Computed values

In the lab, LiCl (P63mc) shows a = 3.852, c = 6.118 Å (film, 223 K, powder X-ray diffraction). Within DFT (PBE), hexagonal LiCl in P6_3mc is found to have a lattice constant a of 3.933 Å and a lattice constant c of 6.285 Å. In experiments on unstrained NiLaSi (I41md), a = 4.178, c = 14.066 Å (powder XRD). tetragonal NiLaSi in I4_1md (biaxially strained by -1.5% in the ordered crystal's own (001) plane) was studied in DFT (PBEsol), where its lattice constant a equals 4.079 Å and its lattice constant c equals 14.02 Å. Gallium replacing silicon (Ga_Si) (site 2 of 2) in monoclinic ordered Ge1.5Si1.5N4 in C2 (1 in every 6 substituted) was studied in DFT (PBE), where its lattice constant a equals 9.483 Å, its lattice constant b equals 6.789 Å, its lattice constant c equals 6.641 Å, its mean distance from the doped site to its 4 nearest neighbours equals 1.942 Å and its change in volume per atom equals 2.228 %. Tantalum replacing tungsten (Ta_W) (site 3 of 4) in monoclinic ordered WS0.75Te1.25 in Pm (doped with 12.5% tantalum) was studied in r2SCAN+D3(BJ), where its lattice constant a equals 6.026 Å, its lattice constant b equals 3.357 Å, its lattice constant c equals 14.31 Å, its mean distance from the doped site to its 8 nearest neighbours equals 2.736 Å and its change in volume per atom equals 0.501 %.